Within GFN1-xTB (tight binding), 6H-silicon carbide [P63mc] (-1% (0001) biaxial strain) is found to have a volume per atom of 11 Å^3/atom. Experimentally, unstrained SiC (6-layer polytype, P63mc) has a volume of 10.36 Å³/atom (diffraction). Bi3SbSeTe5 [Cm] was studied in GGA-PBE, where its volume per atom equals 35 Å^3/atom. lithium hafnate [C2/m] (+2% (001) biaxial strain) was studied in LDA, where its volume per atom equals 10 Å^3/atom. Within rev-vdW-DF2, In2AlAs3 [I-4m2] (-3% uniaxial strain along [110]) is found to have a volume per atom of 27 Å^3/atom. Within GGA-PBEsol, Nb3V2N5 [I4/mmm] (-1.5% (001) biaxial strain) is found to have a volume per atom of 10 Å^3/atom. Within GGA-PBE, Cu2InAlO4 [P-3m1] (uniaxially strained by +3.6% along [1-100]) is found to have a volume per atom of 12 Å^3/atom. TiSSe [P-6m2] (0% unlike-species pairs, P-6m2 ordering) was studied in rev-vdW-DF2, where its volume per atom equals 20 Å^3/atom. Ni4SnSi [P-6m2] was studied in SevenNet-l3i5 (machine-learned potential), where its volume per atom equals 12 Å^3/atom. In2Ga2N3As [Pmm2] (+1.5% (100) biaxial strain) was studied in GFN1-xTB (tight binding), where its volume per atom equals 17 Å^3/atom. Within SevenNet-l3i5 (machine-learned potential), YAlSi [Cmcm] is found to have a volume per atom of 20 Å^3/atom. Measurements on it find a volume of 19.57 Å³/atom (diffraction). Within GGA-PBE, CoAl [R-3m] (spins alternating (11-20) planes) is found to have a volume per atom of 12 Å^3/atom. Within GGA-PBE, Ta5Al2C3 [R-3m] (+1% biaxial strain in the (0001) plane) is found to have a volume per atom of 14 Å^3/atom.